LAK run on α-GeSe, isolated sheet, 2-layer-thick film finished: CBM depth below vacuum = 3.3 eV [expt.: GeSe (Pnma): electron affinity 4.27 eV (ionisation energy less the band gap)]
HSE06@PBE run on Ga2Al2P3Cl3, film with its surfaces parallel to the (100) planes, approximately 10 Å thick, indexed in the ordered unit cell, with As on the outermost P sites finished: theoretical bandgap energy = 2.0 eV
AM05 run on ordered Ge0.25Si0.75 (space group No. 156), neutral silicon vacancy (site 7 of 9), Si-rich limit, 48-atom supercell (remark: doubtful: it includes the strain energy of another functional's geometry) finished: formation energy = 3.0 eV
GGA-PBEsol run on eta2-AlCu (space group C2/m), neutral Cu vacancy (site 2 of 3), 30-atom cell, Cu-rich (remark: doubtful: it includes the strain energy of another functional's geometry) finished: formation energy = 1.1 eV
PET-OMAD-S (machine-learned potential) run on Li5Sn2 (0001) (space group No. 166), slab thickness = 13.2 Å finished: E_surf = 0.8 J m⁻²
GGA-PBE run on ZnS (space group No. 119), (001) biaxial strain, ε_∥ = -1.5% finished: length of lattice vector a = 3.785 Å, lattice parameter c = 5.540 Å
GGA-PBE run on MnP2GeSe6, isolated sheet finished: largest single-site spin moment (m_max) = 4.550 μB
HSE06+D3(BJ) run on InSb-I (110), slab thickness = 4.6 Å finished: CBM depth below vacuum = 3.4 eV [expt.: electron affinity 4.59 eV (single crystal, (110) face, photoelectric threshold minus gap)]
r²SCAN run on cubic CoSe2 (space group No. 205) finished: density of electronic states g(E) within roughly 0.4 eV on either side of the Fermi level = 0.317 states/eV per atom, degree of spin polarisation around E_F = 83.34 %, largest single-site spin moment (m_max) = 1.036 μB
vdW-DF-C09 run on GaAl5N6 (space group No. 8), tin-on-aluminum substitution (site 5 of 5), dopant: Sn, 6.67% finished: theoretical max. energy gap near E_F = 2.900 eV, theoretical E_LUMO − E_HOMO = 0.000 eV
LDA run on SnGeSiN4 (space group No. 11) finished: longitudinal wave velocity of the polycrystalline aggregate = 7.247 km s⁻¹, polycrystalline transverse sound velocity = 3.469 km s⁻¹, Debye temperature from elastic constants = 496.6 K
PET-OMAD-S+D3(BJ) (machine-learned potential) run on BiSb3Se3Te3 (space group No. 8) finished: bulk elastic modulus = 47 GPa